Crystal	Symmetry	Theory	Remark	Result	experimental value
GdK5O4	Pmmn	r²SCAN+rVV10	the magnetic order is undecided	max. atomic moment 6.80 Bohr magnetons; saturation magnetization 0.37 T; magnetic energy difference ΔE = E_other − EFM (lowest-energy other order) 0.0 meV per magnetic atom	-
HfNbO4	P2_12_12	r2SCAN	the magnetic order is undecided	max. atomic moment 0.49 Bohr magnetons; saturation magnetization 0.16 T; abs(P(EF)) 100 %; magnetic energy difference ΔE = E_other − EFM (lowest-energy other order) 2 meV per magnetic atom	-
Co2FeTl	Cmcm	r2SCAN	-	max. atomic moment 3.07 Bohr magnetons; saturation magnetization 1.36 T; abs(P(EF)) 45 %; magnetic energy difference ΔE = E_other − EFM (lowest-energy other order) 34 meV per magnetic atom	-
AlO4Ru	I4_1md	r2SCAN	-	max. atomic moment 1.41 Bohr magnetons; saturation magnetization 0.00 T; magnetic energy difference ΔE = E_other − EFM (lowest-energy other order) -154.1 meV per magnetic atom	-
WFe6Ga2	P-31m	r2SCAN	-	max. atomic moment 2.52 Bohr magnetons; saturation magnetization 1.42 T; abs(P(EF)) 3 %; magnetic energy difference ΔE = E_other − EFM (lowest-energy other order) 60 meV per magnetic atom	-
Ba6CsO21Zr7	P2/m	r2SCAN	the magnetic order is undecided	max. atomic moment 0.08 Bohr magnetons; saturation magnetization 0.02 T; abs(P(EF)) 61 %; magnetic energy difference ΔE = E_other − EFM (lowest-energy other order) 1 meV per magnetic atom	-
Mg2CrWO6	P1	r²SCAN+U	-	max. atomic moment 2.45 Bohr magnetons; saturation magnetization 0.00 T; magnetic energy difference ΔE = E_other − EFM (lowest-energy other order) -17 meV per magnetic atom	-
AlLu2Ni	Fm-3m	r2SCAN	-	max. atomic moment 0.58 Bohr magnetons; saturation magnetization 0.00 T; abs(P(EF)) 0.00 %; magnetic energy difference ΔE = E_other − EFM (lowest-energy other order) -23 meV per magnetic atom	-
Rb3MoO5	I4/mcm	r²SCAN+U	the magnetic order is undecided	max. atomic moment 0.93 Bohr magnetons; saturation magnetization 0.06 T	-
La2N3	Cmcm	r2SCAN	the magnetic order is undecided	max. atomic moment 0.09 Bohr magnetons; saturation magnetization 0.07 T; abs(P(EF)) 38 %; magnetic energy difference ΔE = E_other − EFM (lowest-energy other order) 2 meV per magnetic atom	-
NaCa3Hf4N8	R-3m	r2SCAN	the magnetic order is undecided	max. atomic moment 0.10 Bohr magnetons; saturation magnetization 0.04 T; abs(P(EF)) 37 %	-
Ba3O9Ru2Sr	P6_3/mmc	r2SCAN	-	max. atomic moment 1.41 Bohr magnetons; saturation magnetization 0.00 T; magnetic energy difference ΔE = E_other − EFM (lowest-energy other order) -52 meV per magnetic atom	-
Nd10SiO4(AsO4)9	I-4	r2SCAN	4f moments left out; the magnetic order is undecided	max. atomic moment 0.17 Bohr magnetons; saturation magnetization 0.02 T; magnetic energy difference ΔE = E_other − EFM (lowest-energy other order) 0.0 meV per magnetic atom	-
CuPd3	P-3m1	r2SCAN	the magnetic order is undecided	max. atomic moment 0.21 Bohr magnetons; saturation magnetization 0.10 T; abs(P(EF)) 12 %; magnetic energy difference ΔE = E_other − EFM (lowest-energy other order) 2 meV per magnetic atom	-
zircon gadolinium orthovanadate	-	r2SCAN	-	max. atomic moment 6.88 Bohr magnetons; saturation magnetization 0.00 T; magnetic energy difference ΔE = E_other − EFM (lowest-energy other order) -1 meV per magnetic atom	-
Cr2Ni5O8	Immm	r²SCAN+U	-	max. atomic moment 2.53 Bohr magnetons; saturation magnetization 0.16 T; magnetic energy difference ΔE = E_other − EFM (lowest-energy other order) -71 meV per magnetic atom	-
As12Ba5K2Mg4Mn8	I4/mmm	r²SCAN+rVV10	-	max. atomic moment 3.98 Bohr magnetons; saturation magnetization 0.00 T; magnetic energy difference ΔE = E_other − EFM (lowest-energy other order) -427 meV per magnetic atom	-
GdRhTiO5	Pbam	r²SCAN+U	the magnetic order is undecided	max. atomic moment 6.88 Bohr magnetons; saturation magnetization 0.00 T; magnetic energy difference ΔE = E_other − EFM (lowest-energy other order) -1 meV per magnetic atom	-
Mn2Rh2Sb	P-4m2	r2SCAN	-	max. atomic moment 4.02 Bohr magnetons; saturation magnetization 0.79 T; abs(P(EF)) 2 %; magnetic energy difference ΔE = E_other − EFM (lowest-energy other order) -41 meV per magnetic atom	-
Ga3La3Mo2O12	Ia-3d	r2SCAN	-	max. atomic moment 1.70 Bohr magnetons; saturation magnetization 0.00 T; magnetic energy difference ΔE = E_other − EFM (lowest-energy other order) -8 meV per magnetic atom	-
FeCuGa2	Fm-3m	r2SCAN	-	max. atomic moment 2.18 Bohr magnetons; saturation magnetization 0.00 T; abs(P(EF)) 0.00 %; magnetic energy difference ΔE = E_other − EFM (lowest-energy other order) -84 meV per magnetic atom	-
Bi3La2Sr2	R-3m	r²SCAN+rVV10	the magnetic order is undecided	max. atomic moment 0.05 Bohr magnetons; saturation magnetization 0.04 T; abs(P(EF)) 74 %	-
Gd4Hf2NiO12	P1	r2SCAN	the magnetic order is undecided	max. atomic moment 6.83 Bohr magnetons; saturation magnetization 0.00 T; magnetic energy difference ΔE = E_other − EFM (lowest-energy other order) -2 meV per magnetic atom	-
BNiO3	R-3	r2SCAN	-	max. atomic moment 1.53 Bohr magnetons; saturation magnetization 0.28 T; magnetic energy difference ΔE = E_other − EFM (lowest-energy other order) 9 meV per magnetic atom	-
Al4Cd2Cr3Te12	P-3m1	r²SCAN+rVV10	the magnetic order is undecided	max. atomic moment 3.35 Bohr magnetons; saturation magnetization 0.20 T; abs(P(EF)) 85 %; magnetic energy difference ΔE = E_other − EFM (lowest-energy other order) 0.0 meV per magnetic atom	-
copper(II) pyrovanadate	C2	r²SCAN+U+rVV10	-	max. atomic moment 0.71 Bohr magnetons; saturation magnetization 0.00 T; magnetic energy difference ΔE = E_other − EFM (lowest-energy other order) -4 meV per magnetic atom	Cu2V2O7 (Fdd2): ordered moment = 0.84 μB (for Cu, 5 K, neutron powder diffraction)
AgO26P6Sr10	P-3	r2SCAN	the magnetic order is undecided	max. atomic moment 0.34 Bohr magnetons; saturation magnetization 0.02 T; magnetic energy difference ΔE = E_other − EFM (lowest-energy other order) 0.0 meV per magnetic atom	-
FePt2V	P4/mmm	r2SCAN	-	max. atomic moment 3.27 Bohr magnetons; saturation magnetization 0.00 T; abs(P(EF)) 0.00 %; magnetic energy difference ΔE = E_other − EFM (lowest-energy other order) -21 meV per magnetic atom	-
Ba7Bi2Ru	Cmc2_1	r²SCAN+rVV10	the magnetic order is undecided	max. atomic moment 0.11 Bohr magnetons; saturation magnetization 0.05 T; abs(P(EF)) 26 %	-
Fe2MnS4	I-4	r2SCAN	-	max. atomic moment 4.12 Bohr magnetons; saturation magnetization 0.39 T	-
hollandite BaO12Ti6	I4/m	HSE06	the magnetic order is undecided	max. atomic moment 0.61 Bohr magnetons; saturation magnetization 0.10 T; magnetic energy difference ΔE = E_other − EFM (lowest-energy other order) -1 meV per magnetic atom	-
FeNaNd2O6	Cm	r²SCAN+U	4f moments left out	max. atomic moment 3.16 Bohr magnetons; saturation magnetization 0.00 T	-